Calculated properties

r2SCAN gives the Ca₂NiRh₄B₄ (111) surface (Fmmm, No. 69) (without spin polarization) a specific surface energy of 2.00 J/m^2.
r2SCAN gives Sr3Rh2O7 (I4/mmm) a photon-energy span of the hyperbolic band of 0.68 eV, a chroma √(a*² + b*²) of 5, a CIELAB lightness of 59, an a* (CIE 1976 L*a*b*) of -4, a b* (yellowness/blueness) of 3 and a smallest eigenvalue of the plasma frequency tensor of 0.29 eV.
HSE06 predicts that CrOF (Pmmn, No. 59) has a calculated band gap Eg of 4.09 eV.
r2SCAN+rVV10 predicts that VZn₂ (Cmmm, No. 65) has a largest atomic magnetic moment of 1.68 Bohr magnetons, a saturation magnetisation μ_0M_s of 0.00 T, an absolute spin polarisation at the Fermi level of 0.00 % and an energy by which FM order is favored over the best competing order of -106 meV per magnetic atom.
r2SCAN+rVV10 predicts that Ag₂GeTeS₂ (Imm2, No. 44) has a shear modulus μ of 12 GPa and a Young's modulus of elasticity of 35 GPa.
r2SCAN predicts that HfIr₂Zn (Fm3̄m, No. 225) has a density ρ of 16.94 g/cm3, an energy above the convex hull of competing phases of -45 meV per atom, an E_coh per atom of 6.32 eV/atom and a total DOS at the Fermi energy of 0.08 per eV per atom.
Meep, on r2SCAN gives IrIn₅ (Pmma, No. 51) a WGP ER (λ = 248 nm) of 21.1 dB and a wire-grid transmission for the passed polarisation at 248 nm of 50 %.
r2SCAN+rVV10 gives Pb2Ti3O8 (C2/m) a density ρ of 6.43 g/cm3, an energy above the convex hull of competing phases of 39 meV per atom and an E_coh per atom of 6.11 eV/atom.
r2SCAN+rVV10 predicts that YCuTe₂ (P2/m, No. 10) has an atomic volume of 27.5 Å^3/atom.
HSE06 gives HfSeS (P3m1, No. 156) a calculated smallest direct gap of 2.45 eV.
vdW-DF-cx gives ThCu₃ (Cmcm, No. 63) a density ρ of 10.49 g/cm3, an energy above the convex hull of competing phases of 6 meV per atom and a total DOS at the Fermi energy of 0.62 per eV per atom.
HSE06 predicts that Bi₂Te (P3̄m1, No. 164) has a density ρ of 8.51 g/cm3 and an energy above the convex hull of competing phases of 6 meV per atom.
r2SCAN predicts that the Pd₂InAl (102) surface (P4/mmm, No. 123) has a work function φ of 4.64 eV.
r2SCAN+rVV10 predicts that AgIn₅Te₈ (P4̄2m, No. 111) has a net magnetization of 0.00 μB/atom.
r2SCAN with the gap of HSE06, with independent particles predicts that gadolinium titanate pyrochlore has a thin-film extinction coefficient (k) at λ = 365 nm of 0.00 and a thin-film refractive index (n) at λ = 365 nm of 2.45.
r2SCAN predicts that Hf₄S (P2/c, No. 13) has a minimum plasma energy ħω_p over all directions of 2.36 eV, a free-carrier plasma frequency along the direction where it is highest of 2.90 eV, an a-axis plasma energy ħω_p of 2.90 eV, a Drude plasma frequency for E ∥ b of 2.36 eV, a plasma frequency ωp along c of 2.44 eV and a root-mean-square Fermi speed ⟨v_F²⟩^(1/2) of 3.20 10⁵ m/s.
r2SCAN, for the best-conducting or the mean polarisation predicts that BiU₂ON (I4̄m2, No. 119) (remark: above a zero of ε1 at 6.38 eV that is too damped to count) has a lowest plasmon energy (best-conducting or mean polarization) of 15.60 eV.
r2SCAN predicts that D022 HfGa₃ (I4/mmm, No. 139) has a net magnetization of 0.00 μB/atom.
r2SCAN+rVV10 predicts that the Ag₃SbSe₄ (010) surface (Pmn2₁, No. 31) has a specific surface energy of 0.25 J/m^2.
PBEsol gives Fe₂Co₅ (C2/m, No. 12) an average transport spin polarization P (phonon scattering only) of 96 %, a largest phonon-limited transport spin polarisation along any direction of 98 %, a magnitude of the mean phonon-limited current spin polarization of 96 % and a phonon-limited resistivity along the most conductive direction at 300 K of 2.80 uOhm cm.
r2SCAN predicts that TiVB₃ (Cmcm, No. 63) has a shear modulus μ of 257 GPa and a Young's modulus of elasticity of 586 GPa.
r2SCAN+rVV10 predicts that In₂MoO₆ (P4₂/mnm, No. 136) has a heat of formation of -1.95 eV/atom.
LDA predicts that TaNiAs (Pnma) has a shear modulus μ of 81 GPa and a Young's modulus of elasticity of 219 GPa.
r2SCAN+rVV10 predicts that Ga₂AlTe₃ (C2/m, No. 12) has an atomic volume of 30.8 Å^3/atom.
r2SCAN+rVV10 predicts that Ga₂SbP (I4̄2d, No. 122) has a phononic thermal conductivity κph parallel to the crystallographic a axis at 300 K from the BTE at the r2SCAN level of 28.51 W m⁻¹ K⁻¹, a κL along b at 300 K (r2SCAN, phonon BTE) of 28.51 W m⁻¹ K⁻¹, a c-axis lattice thermal conductivity at 300 K from the Boltzmann transport equation with r2SCAN of 25.21 W m⁻¹ K⁻¹, a MFP below which phonons contribute 50% of κ_lat at 300 K (r²SCAN, BTE) of 285.6 nm, an isotopically pure average lattice thermal conductivity at 300 K (r2SCAN, BTE) of 28.51 W m⁻¹ K⁻¹ and a τ_4ph⁻¹/τ_tot⁻¹ for heat-carrying modes (r2SCAN-BTE, T = 300 K) of 13.7 %.
r2SCAN, Reuss's bound at 300 K gives In₂AlN₃ (Cmc2₁, No. 36) a bulk modulus in the Reuss approximation at T = 300 K from the r2SCAN meta-GGA of 157.6 GPa.
Boltzmann equation in r2SCAN+rVV10, with Zn's mass set to 112.4 gives Mg4ZnSe5 (I-4) (temperature: 300, mass of: Zn, mass: 112.4) a Tr(κph)/3 at T = 300 K from the phonon Boltzmann equation at the r2SCAN level, with one atomic species assigned a different mass of 9.45 W m⁻¹ K⁻¹, a largest principal value of the r2SCAN BTE lattice thermal conductivity tensor at 300 K with the mass of one element artificially altered of 9.68 W m⁻¹ K⁻¹, a minimum over directions of the lattice thermal conductivity κl at 300 K from r2SCAN Boltzmann transport with mass substitution on one element of 8.99 W m⁻¹ K⁻¹, a ratio of κph along the most conductive direction to that along the least conductive at 300 K with one element assigned a different mass (Boltzmann transport, r²SCAN meta-GGA) of 1.08, an isotopically pure average lattice thermal conductivity at 300 K (r2SCAN, BTE, one element's mass changed) of 9.95 W m⁻¹ K⁻¹ and an average phonon linewidth-to-frequency ratio at 300 K from the r2SCAN Boltzmann transport equation with the mass of one element modified of 0.75 %.
r2SCAN's bands fitted to HSE06's (with spin-orbit coupling) predicts that Ba3SrMo4O16 (P-4) (temperature: 900, bands: hse06, carriers: electrons, doping: 19) has a HSE06+SOC band gap of the bands used of 5.43 eV.
r2SCANh gives Ca₃Al₂O₆ (tricalcium aluminate) (P2₁, No. 4) an electronic part of the relative permittivity (εel) of 2.87, a lowest zone-centre optical mode frequency of 63 cm^-1 and a wavenumber of the highest vibrational mode at the Brillouin zone center with TO–LO splitting of 930 cm^-1.
anisotropic Eliashberg theory in r2SCAN predicts that DySe (Fm-3m) has an anisotropic Eliashberg Tc (r2SCAN, with any spin-orbit correction) of 5.3 K.
r2SCAN predicts that cubic antiperovskite Ca₃AuN has an atomic volume of 22.2 Å^3/atom. Measurements on it find a volume of 22.42 Å³/atom (diffraction).
HSEsol gives Sr₄Nb₂O₉ (P2₁/c, No. 14) a calculated band gap Eg of 4.80 eV.